| crystal | space group | system | functional | remark | result | experimental value |
|---|---|---|---|---|---|---|
| ilmenite-type SnZnO₃ | - | +3% biaxial strain parallel to (0001), zero out-of-plane strain | DFT-r2SCAN | - | ε(0) 18 | - |
| ScAlGe₂O₇ | C2 | - | SevenNet-l3i5 (machine-learned potential) | - | shear modulus (VRH average) 51.78 GPa; Hill Young's modulus E_H 139.0 GPa; polycrystalline Poisson's ratio ν (Hill average) 0.342; v_L (polycrystal) 7.119 km/s; polycrystalline shear wave velocity 3.489 km/s; Θ_D (elastic) 514.1 K | - |
| AlAu₂Ce | Fm3̄m | - | PET-OMat-S (machine-learned potential) | without LO-TO splitting | maximum zone-center phonon frequency (no LO-TO splitting) 159 cm^-1 | - |
| Ag2MgHgF6 | R-3 | - | DFT-PBEsol | without LO-TO splitting | maximum zone-center phonon frequency (no LO-TO splitting) 445 cm^-1 | - |
| chalcopyrite BeSiN₂ | I4̄2d | pressure: 10 GPa | DFT-r2SCAN | - | wavenumber of the lowest-lying optical phonon at the Brillouin zone centre (negative if imaginary) 459.3 cm^-1; lattice thermal conductivity (κ_xx + κ_yy + κ_zz)/3 at room temperature 228.6 W m-1 K-1; κ_L perpendicular to c at room temperature 215.8 W m-1 K-1; c-axis lattice thermal conductivity at room temperature 254.1 W m-1 K-1; Tr(κ_L)/3 at room temperature with zero isotopic mass variance 241.2 W m-1 K-1 | - |
| ZrInTe | P4/nmm | - | mBEEF | - | electronic DOS in a window of about ±0.2 eV centered on the Fermi energy 0.705 states/eV per atom | - |
| Ba2LaVO6 | Fm-3m | - | PET-OMAD-S (machine-learned potential) | - | mean atomic volume 15 Å³/atom | - |
| Mg2SiGeAs4 | I-4 | - | MACE-MPA-0 (machine-learned potential) | without LO-TO splitting | maximum zone-center phonon frequency (no LO-TO splitting) 359 cm^-1 | - |
| GaAl₂Zn₆V₃ | C2/m | biaxially strained by -1.5% in the (001) plane | SOGGA11 | - | mean atomic volume 15 Å³/atom | - |
| Li₃As | P6₃/mmc | - | PET-OMat-S (machine-learned potential) | - | mean atomic volume 16 Å³/atom | volume = 16.27 Å³/atom (diffraction) |
| CaO₂ | C2/c | - | DFT-PBEsol | without LO-TO splitting | maximum zone-center phonon frequency (no LO-TO splitting) 888 cm^-1 | - |
| chalcopyrite-type ZnGeP₂ | - | +1% biaxial strain parallel to (110), zero out-of-plane strain | DFT-HSE06 | without LO-TO splitting | maximum zone-center phonon frequency (no LO-TO splitting) 392 cm^-1 | unstrained ZnGeP2 (I-42d): highest zone-centre phonon = 399 cm⁻¹ (optical phonon spectroscopy) |
| Ti₂Zr₂GeSi | P4mm | biaxially strained by +2% in the (001) plane | HISS | - | mean atomic volume 18 Å³/atom | - |
| Cd₂MgS₂Se | Imm2 | - | vdW-DF2 | - | calculated E_g (direct) 0.969 eV | - |
| TiMo4 | R-3m | on the lattice of CrMo4 | PET-OMat-S (machine-learned potential) | - | wavenumber of the lowest-lying optical phonon at the Brillouin zone centre (negative if imaginary) 209.0 cm^-1 | - |
| inverse perovskite SnCa₃O | - | +2.25% biaxial strain parallel to (110), zero out-of-plane strain | optPBE-vdW | - | calculated E_gap 0.0 eV | - |
| CuCaF₆ | R3̄ | biaxially strained by -0.8% in the (0001) plane | DFT-r2SCAN | - | mean atomic volume 13 Å³/atom | - |
| ScK₂F₅ | P4/mmm | - | SG4 | doubtful | average electron effective mass 3.70 m_e | - |
| CuFr₅O₂Te | P4/mmm | - | DFT-r2SCAN | - | wavenumber of the lowest-lying optical phonon at the Brillouin zone centre (negative if imaginary) 25.88 cm^-1 | - |
| Cu₂Nb | Immm | - | DFT-PBEsol | - | mass density 9.028 g/cc; average nearest-neighbor distance 2.601 angstrom; lattice parameter a 2.607 angstrom; cell length b 3.940 angstrom; cell length c 7.878 angstrom; mean bond length between the Cu site and its 12 nearest neighbours 2.672 angstrom | - |
| InY₂La | P4/mmm | - | DFT-r2SCAN | - | mean atomic volume 31 Å³/atom | - |
| Si₂CGe | P3m1 | - | PBEsol+D3(BJ) | - | electronic DOS in a window of about ±0.4 eV centered on the Fermi energy 0.177 states/eV per atom | - |
| CuYP | P6̄2m | - | DFT-HSE06 | doubtful: it includes the strain energy of another functional's geometry | formation enthalpy -0.9 eV atom⁻¹ | - |
| Cu₂Sr₂SiGe | P6̄m2 | - | DFT-PBEsol | - | mean atomic volume 22 Å³/atom | - |